Computed values

CdGa2Se4 (cadmium selenogallate) in I-4, cell parameters taken from CdGa2S4 by GLLB-SC → theoretical direct band gap 2.604 eV; vs observed: unstrained CdGa2Se4 (I-4): smallest direct gap = 2.5 eV (photoconductivity)
MgAl3 in Cmmm, +3% equibiaxial strain in (001), other strain components zero by MEAM (force field) → strain-induced change in total energy 13.16 meV atom⁻¹, mean in-plane stress (negative in compression) 3.608 GPa
TiO2(B) in C2/m, +1.5% biaxial strain in the (100) plane, other dimensions held by DFT-PBEsol → average nearest-neighbour interatomic distance 1.868 Å, shortest Ti–X distance (X in the first shell) 1.778 Å, distance from Ti to its farthest first-shell neighbor 2.155 Å
LiYNCl in R3m by PET-OMat-S+D3(BJ) (machine-learned potential) → VRH shear modulus G 27.94 GPa, Hill-averaged Young's modulus 72.36 GPa, C11 131.2 GPa, C12 65.26 GPa, C13 20.80 GPa, C33 83.59 GPa
Li4Cd2PbSn in R-3m by DFT-PBE → theoretical VBM–CBM gap 0.0 eV
Hf2ZrTaO8 in Pmm2 by DFT-PBE → formation energy per atom -3.2 eV/atom
Ba2RuSnO6 in P4/mmm, (001) plane strained biaxially by +1% by DFT (LDA) (remark: doubtful) → DOS spin polarization near EF 2.15 %, largest single-site spin moment (m_max) 0.135 μ_B
LiF2H in R-3m, (0001) plane strained biaxially by +2% by SCAN → average volume per atom 8 Å³/atom
In3GaN4 in Pm, [010]–[100] shear strain: +3.6% by DFT-r2SCAN → strain-induced change in total energy 3.367 meV atom⁻¹, shear component of the stress tensor 2.061 GPa
PtNiGe2 in Pmc2_1 by DFT-PBE → distance from Pt to its farthest first-shell neighbor 2.938 Å
SnO2 (tin(IV) oxide) in Pbca by vdW-DF-cx → theoretical VBM–CBM gap 1.0 eV; vs observed: SnO2 (rutile, P42/mnm): band gap = 3.8 eV (powder, UV-vis-NIR diffuse reflectance)
Hf2Se3Te in P3m1 by r2SCAN+D3(BJ) → average volume per atom 27 Å³/atom